DFT results

- TiNbMo2O10 (P4mm): PET-OMat-S (machine-learned potential) K_0 61 GPa
- cubic ZrO2, under 2.5 GPa pressure: HSE06@PBE calculated E_g 5.35 eV [experiment: ZrO2 (cubic fluorite, Fm-3m) at ambient pressure: band gap 5.8 eV (indirect)]
- MgGeN2 (R-3m): LAK V/N 9.5 Å³/atom
- FeCl2 (R-3m): LDA near-Fermi-level density of states (DOS, window half-width ≈ 0.2 eV) 0.823 states/eV per atom, mean Fermi velocity ⟨v_F⟩ 1.395 10⁵ m/s, electron spin polarization in an energy window around E_F -100 %, largest on-site spin moment 3.438 Bohr magnetons [experiment: ordered moment 4.5 μB (for Fe, neutron diffraction)]
- WMo2Si6 (C222), [010] axis strained uniaxially by -1.5%: PBEsol a-axis length 4.587 Å, b 7.806 Å, c lattice constant 6.608 Å, ρ_calc 7.639 g/cm³, mean nearest-neighbor separation 2.554 Å, shortest center-to-vertex distance in the Mo coordination polyhedron 2.560 Å
- HfReS2Se2, two-dimensional crystal: LDA (remark: doubtful) work function φ 5.93 eV
- La2FeO4 (Fmmm): r2SCAN (remark: not the ground state) enthalpy of formation -3.01 eV per atom
- ordered CdS0.5Te0.5 (P3m1), under biaxial strain of +1% in the (0001) plane: PET-OMat-S (machine-learned potential) V/N 31.4 Å³/atom
- ordered Mg0.2Cd0.6Zn0.2Te (Cm), under biaxial strain of +2% in the (001) plane: SevenNet-l3i5 (machine-learned potential) V/N 35.2 Å³/atom
- double perovskite Cs2NaYCl6, cell parameters taken from Cs2NaLaCl6: optB88-vdW (remark: doubtful) reciprocal of the direction-averaged inverse hole effective mass 1.971 m_e
- Nb4VSe8 (P63/mmc), under 2 GPa pressure: PBEsol calculated E_g 0.00 eV
- ordered GeS0.25Se0.5Te0.25 (Pm), under biaxial strain of -1% in the (001) plane: rev-vdW-DF2 a-axis length 4.418 Å, b 3.880 Å, c lattice constant 11.16 Å, ρ_calc 5.279 g/cm³, mean nearest-neighbor separation 2.554 Å, shortest center-to-vertex distance in the Ge coordination polyhedron 2.408 Å